Computed values

compound	space group	case	method	remark	result	lab value
akimotoite (magnesium metasilicate)	No. 148	(10-11) surface plane, 8.0-Å-thick slab	PBE+D3(BJ)	-	ionisation energy 5.27 eV	-
AlGaInP3	No. 44	-	DFT-PBE	-	polycrystalline longitudinal sound velocity 5.854 km/s; isotropic aggregate VS 3.345 km/s; Debye temperature (elastic) 391.4 K	-
Sr2PbO4-type cadmium stannate	-	(010) surface plane, 5.0-Å-thick slab	PBE+D3(BJ)	doubtful: it includes the strain energy of another functional's geometry	E_surf 1.15 J m⁻²	-
sodium hydride (NaH)	No. 225	-	DFT (r2SCAN)	-	volume 13.8 A^3/atom	volume 14.53 Å³/atom (diffraction)